tetragonal rutile tin dioxide, (100) biaxial strain, ε = -1% / DFT-r2SCAN / average volume per atom: 12 Å³/atom [observed: unstrained SnO2 (P42/mnm): volume = 11.92 Å³/atom (diffraction)]
PdFe₃B₂ (space group Fmm2) / DFT-r2SCAN / average volume per atom: 10 Å³/atom
ordered Sn₀.₅Si₀.₁₂₅Ge₀.₃₇₅ (space group Cm), uniaxial strain ε = +1% along [001] / r2SCAN+rVV10 / average volume per atom: 28 Å³/atom
La₃Ba (space group P4/mmm) / DFT-r2SCAN / average volume per atom: 42 Å³/atom
GaCuSeTe (space group I2₁2₁2₁), (100) biaxial strain, ε = +1.6% / DFT-PBEsol / average volume per atom: 24 Å³/atom
OsYNaH₆ (space group F4̄3m) / DFT-PBEsol / average volume per atom: 9 Å³/atom
PdLaSi (space group P6̄m2), uniaxial strain ε = -1.2% along [11̄00] / DFT-PBEsol / average volume per atom: 22 Å³/atom
CMo₂ (space group P3̄m1), (101̄0) biaxial strain, ε = +0.75% / r2SCAN+rVV10 / average volume per atom: 13 Å³/atom
NiSc₂As (space group Amm2), (001) biaxial strain, ε = -1% / DFT-r2SCAN / average volume per atom: 17 Å³/atom
MoVS₄ (space group Amm2) / optB88-vdW / average volume per atom: 18 Å³/atom
MnP-type vanadium monosulfide / AM05 / average volume per atom: 13 Å³/atom [observed: volume = 14.11 Å³/atom (diffraction)]
Pb₄O₂SBr₂ (space group C2/m) / MS-PBEl / average volume per atom: 27 Å³/atom
Ca₂SiSe₅ (space group Cm) / DFT-HSE06 / average volume per atom: 27 Å³/atom
Nb₅ZrN₆ (space group P6̄m2) / DFT-PBEsol / average volume per atom: 11 Å³/atom
wurtzite AlN (space group P63mc), -2% uniaxial strain along [0001] / PET-OMAD-S (machine-learned potential) / average volume per atom: 10 Å³/atom [observed: unstrained AlN (P63mc): volume = 10.43 Å³/atom (diffraction)]
Ca2MgO3 (space group P-3m1) / WC / average volume per atom: 12 Å³/atom